- AgF2 (I4/mcm): r²SCAN+rVV10 cell volume per atom 14 Å^3/atom [experiment: AgF2 (Pbca): volume = 13.80 Å³/atom (diffraction)]
- Sr4Sb2N (I4/mmm): r2SCAN cell volume per atom 31 Å^3/atom
- SrLaCoH6 (F-43m): PET-OMat-S (machine-learned potential) cell volume per atom 11 Å^3/atom
- In8Cd (I4/mmm): SevenNet-0 (machine-learned potential) cell volume per atom 27 Å^3/atom